First-principles data

[r2SCAN meta-GGA] KCaBr3 in Cmcm, -2.25% biaxial strain in the (001) plane: V/N = 31 A^3/atom
[HSE06 hybrid DFT] orthorhombic LaAgO3 (lanthanum silver oxide) in No. 40: V/N = 15 A^3/atom
[r2SCAN+SOC] trigonal Pt-Ag compound Pt2Ag in No. 164: V/N = 16 A^3/atom
[DFT (PBEsol)] cubic Ti-Pd compound TiPd7 in No. 225, -1.5% isotropic strain within the (001) plane: V/N = 14 A^3/atom
[HSE06+D3] 3R-tungsten disulfide in No. 160, -2.4% strain applied along the [1-100] axis: V/N = 18 A^3/atom; vs measured: unstrained WS2 (R3m): volume 17.74 Å³/atom (diffraction)
[PET-OMat-S (machine-learned potential)] tetragonal Au-In-Sn compound Au2In3Sn in No. 115: V/N = 25 A^3/atom
[DFT-LDA] hexagonal calcium telluride in No. 194, +0.5% strain applied along the [1-100] axis: V/N = 30 A^3/atom; vs measured: unstrained CaTe (Fm-3m): volume 31.93 Å³/atom (diffraction)
[DFT-LDA] trigonal GaSnSb (gallium tin antimonide) in No. 164, +3% strain applied along the [1-100] axis: V/N = 30 A^3/atom